Measurements on unstrained Al2S3 (P61) find a band gap of 4.1 eV. According to LDA, trigonal dialuminum trisulfide (P-3m1) (in the unit cell of Al2Se3) has a calculated electronic band gap of 0.75 eV.

Experiment gives unstrained HgSe (F-43m) a shear modulus of 14.8 GPa (isotropic average of measured elastic constants), a C11 of 62.2 GPa (ultrasonic wave velocities), a C44 of 23 GPa (single crystal) and a Poisson's ratio of 0.361 (isotropic average of measured elastic constants). Experiment gives unstrained HgSe (cubic, F-43m) a C12 of 44 GPa. According to PBEsol, cubic mercury(II) selenide (F-43m) (in the unit cell of HgS) has a modulus of rigidity (Hill average) of 6.03 GPa, a Young's modulus E in the Hill approximation of 17.72 GPa, a stiffness matrix element C11 of 97.01 GPa, a stiffness matrix element C12 of 92.47 GPa, a stiffness matrix element C44 of 11.33 GPa and a ν_VRH of 0.469.

According to PBE, GaAlNP (R3m) has an a-axis lattice constant of 3.549 Å, a c of 17.54 Å, a density of 3.689 g/cm³, an avg. NN distance rNN of 2.050 Å, a minimum first-shell distance around Ga of 2.134 Å and a d_max from Ga to its first coordination shell of 2.355 Å.

At the LAK level, rhombohedral In4NAs3 (R3m) shows a density of electronic states g(E) within roughly 0.2 eV on either side of the Fermi level of 0.077 states/eV per atom.

At the PBE level, Mn2Pd3Ni3 (P-4m2) shows a density of electronic states g(E) within roughly 0.2 eV on either side of the Fermi level of 0.872 states/eV per atom, a spin polarization near the Fermi level of -33.41 % and a maximum local spin moment of 3.748 μ_B.

At the HSE06@PBE level, tetragonal PbSnO2 (P4mm) (uniaxial [110] strain of +1.5%, laterally clamped) shows a calculated smallest direct gap of 2.517 eV.

At the PBE+D3(BJ) level, hexagonal PbHgSeTe (P6_3mc) shows a CBM effective mass of 0.61 m₀.

At the rev-vdW-DF2 level, rhombohedral PbSnS2 (R3m) (in the unit cell of CdSnS2) shows an avg. NN distance rNN of 2.660 Å and an average Pb-site bond length (3 nearest neighbors) of 2.681 Å.